First-principles data

chalcopyrite CuAlS<sub>2</sub> (space group I-42d, #122); PW91; effective mass of electrons: 0.21 m₀; vs lab value: electron mass = 0.12 m_e (single crystal, exciton reflectivity analysis)
Mg<sub>3</sub>CdS<sub>3</sub>Se (space group Amm2, #38); PBE; formation energy per atom: -1.20 eV atom⁻¹
L11 NiCu (space group R-3m), +1% biaxial strain in the (0001) plane; LDA (remark: doubtful); D(E) averaged from about 0.2 eV below to about 0.2 eV above E<sub>F</sub>: 0.856 states/eV per atom
D022 TaAl<sub>3</sub>; r2SCAN; atomic volume: 15.6 A^3/atom; vs lab value: volume = 15.75 Å³/atom (293 K, diffraction)